Task: estimate the GGA-PBEsol result for SnCdCs2Br6 [Fm-3m, No. 225] (remark: without LO-TO splitting).
Answer: highest Γ-point phonon frequency 168 cm-1

Q: What does PET-MAD-S 1.6 (machine-learned potential) give for Hg3Mg3Se2S4 [Cm, No. 8] (remark: without LO-TO splitting)?
A: The highest Γ-point phonon frequency is 350 cm-1.

Q: What does PBE0 give for xenotime-type GdAsO4 (+3.38% shear deformation between [110] and [001]) (remark: without LO-TO splitting)?
A: The highest Γ-point phonon frequency is 897 cm-1.
Experiment gives unstrained GdAsO4 (I41/amd) a highest zone-centre phonon of 887 cm⁻¹ (polarised Raman).

Q: What does GGA-PBEsol give for thortveitite-type Sc2Ge2O7 [C2/m, No. 12] ((100) in-plane biaxial strain of +1.5%) (remark: without LO-TO splitting)?
A: The highest Γ-point phonon frequency is 983 cm-1.

Task: estimate the GGA-PBEsol result for SrAuAs [P63/mmc] (remark: without LO-TO splitting).
Answer: highest Γ-point phonon frequency 168 cm-1

Q: What does DFT-LDA give for CuTiZr2 [P4/mmm, No. 123] (remark: without LO-TO splitting)?
A: The highest Γ-point phonon frequency is 245 cm-1.

Q: What does r²SCAN give for In2P2S2Te5Se [P1, No. 1] (uniaxial strain ε = -0.5% along [010]) (remark: without LO-TO splitting)?
A: The highest Γ-point phonon frequency is 518 cm-1.

Q: What does r²SCAN give for Ti5Si [Cmmm, No. 65] (remark: without LO-TO splitting)?
A: The highest Γ-point phonon frequency is 335 cm-1.